| compound | symmetry | case | functional | volume per atom [Å^3/atom] | measured |
|---|---|---|---|---|---|
| AuAgBeGeO4 | I-4, No. 82 | - | r²SCAN+D3(BJ)-ATM | 11.8 | - |
| Ga3B2P3Sb2 | R3m | -0.5% biaxial strain in the (0001) plane | HSE06 | 19.4 | - |
| TiZr2Si2 | P4/mbm | - | SOGGA11 | 18.3 | - |
| AuKTe2 | P4/mbm, No. 127 | - | PET-OMat-S (machine-learned potential) | 35.1 | - |
| Ca3NF3 | P2_1/m, No. 11 | - | SevenNet-0 (machine-learned potential) | 15.6 | - |
| SiO2 | P-3m1, No. 164 | - | r²SCAN+D3(BJ) | 9.3 | SiO2 (P3221): volume 12.57 Å³/atom (diffraction) |
| CaCs2I4 | I4/mmm, No. 139 | (001) plane strained biaxially by +1.6% | r2SCAN | 53.0 | - |
| Zn2Hg3Te5 | R3m, No. 160 | - | PBEsol | 31.8 | - |
| SrMgBiH | P4/nmm | - | r2SCAN | 24.2 | - |
| AlGaTe3 | R32, No. 155 | - | r²SCAN+D3(BJ) | 26.9 | - |
| Sn4Si3C | P3m1, No. 156 | (0001) plane strained biaxially by +1.5% | HSE06 | 24.8 | - |
| TiMg6O8 | Fm-3m, No. 225 | ε_[001] = +1.5%, uniaxial | LDA | 9.7 | - |
| Zn3Hg2S2Te3 | R3m, No. 160 | - | PET-OMat-S (machine-learned potential) | 28.4 | - |
| ZnAgAu2 | P4/mmm, No. 123 | 16 GPa | r²SCAN+SOC | 14.9 | - |
| Zn2ZrY | Fm-3m, No. 225 | - | r2SCAN | 20.4 | - |
| Ir5Mo | Cmmm, No. 65 | 12 GPa | GAM | 14.0 | - |